r²SCAN predicts that 2H-ZnS (under 2.5 GPa) has a reciprocal of the direction-averaged inverse hole effective mass of 0.478 m0. In the lab, ZnS (P63mc) at ambient pressure shows a hole mass of 0.49 m_e (in the basal plane, top).